We ran optB88-vdW on trigonal WPt<sub>2</sub>SSe<sub>5</sub> [P3m1, no. 156] and found that its cell volume per atom is 22.1 Å3/atom. When hexagonal HgP<sub>2</sub> [P6<sub>3</sub>/mmc, no. 194] (2 GPa) is calculated with rVV10, the cell volume per atom is 22.3 Å3/atom. We ran r2SCAN on HgHfF6 [R-3] (remark: doubtful: it relaxed to a cell whose proportions differ from the given one's by over 8%) and found that its cell volume per atom is 15.8 Å3/atom. We ran PET-OMAD-S (machine-learned potential) on rhombohedral K<sub>2</sub>CaPbBr<sub>6</sub> [R3, no. 146] and found that its cell volume per atom is 35.6 Å3/atom. We ran rVV10 on trigonal Sn<sub>2</sub>PtSSe<sub>5</sub> [P3m1, no. 156] (2 GPa) and found that its cell volume per atom is 23.4 Å3/atom. When monoclinic ordered In<sub>0.5</sub>Al<sub>0.25</sub>Ga<sub>0.25</sub>S<sub>0.5</sub>Se<sub>0.5</sub> [Pm, no. 6] is calculated with r2SCAN+D3(BJ), the cell volume per atom is 25.5 Å3/atom. We ran LDA on rhombohedral CdSnPAs [R3m, no. 160] and found that its cell volume per atom is 25.8 Å3/atom. We ran r2SCAN on AlIn3P2AsSb [P1] (+2% uniaxial strain along [010]) and found that its cell volume per atom is 27.2 Å3/atom. We ran PET-OMAD-S (machine-learned potential) on tetragonal CdSiN<sub>2</sub> [I-42d, no. 122] and found that its cell volume per atom is 11.8 Å3/atom. We ran PBEsol on hexagonal BaCdOS [P6<sub>3</sub>mc, no. 186] and found that its cell volume per atom is 23.2 Å3/atom. When Ta5W3 [Cmmm] is calculated with AM05, the cell volume per atom is 16.7 Å3/atom. We ran PBEsol on ScGa2AlN4 [Cmmm] and found that its cell volume per atom is 9.6 Å3/atom. When RbSnP [R3m] is calculated with MACE-MPA-0 (machine-learned potential), the cell volume per atom is 31.0 Å3/atom. We ran rigid-ion Morse (force field) on SrCu2O2 [I41/amd] (remark: doubtful: it relaxed to a cell whose proportions differ from the given one's by over 8%) and found that its cell volume per atom is 13.7 Å3/atom. We ran MACE-MPA-0 (machine-learned potential) on orthorhombic Gd<sub>2</sub>MnCo<sub>2</sub> [Immm, no. 71] and found that its cell volume per atom is 18.6 Å3/atom. When trigonal Ba<sub>3</sub>Au<sub>2</sub>Hg<sub>2</sub>As<sub>4</sub> [P-3m1, no. 164] is calculated with r2SCAN, the cell volume per atom is 27.7 Å3/atom. When tetragonal Na<sub>2</sub>SCl<sub>4</sub>IBr [I4, no. 79] is calculated with PBEsol, the cell volume per atom is 27.9 Å3/atom. When rhombohedral Ta<sub>2</sub>Mn<sub>3</sub>Si [R-3m, no. 166] is calculated with SevenNet-l3i5 (machine-learned potential), the cell volume per atom is 13.2 Å3/atom. When PdNi3Ge2 [P4mm] is calculated with LDA, the cell volume per atom is 12.4 Å3/atom. We ran LDA on rhombohedral Sn<sub>4</sub>PbSi<sub>3</sub> [R3m, no. 160] and found that its cell volume per atom is 28.0 Å3/atom. When Ga5N2As3 [R3m] (at 9 GPa) is calculated with MACE-MPA-0 (machine-learned potential), the cell volume per atom is 16.9 Å3/atom. When tetragonal BaPt<sub>2</sub>As [I-42d, no. 122] (-2% strain applied along the [110] axis) is calculated with HSE06, the cell volume per atom is 27.6 Å3/atom. Experimentally, Si3N4 (P63/m) at ambient pressure has a volume of 10.39 Å³/atom (200 K, diffraction). When beta-Si<sub>3</sub>N<sub>4</sub> (3 GPa) is calculated with r2SCAN+rVV10, the cell volume per atom is 10.2 Å3/atom. Experiment gives KZrF5 (P-1) a volume of 13.64 Å³/atom (293 K, diffraction). When orthorhombic KZrF<sub>5</sub> [Immm, no. 71] is calculated with PBEsol, the cell volume per atom is 20.2 Å3/atom.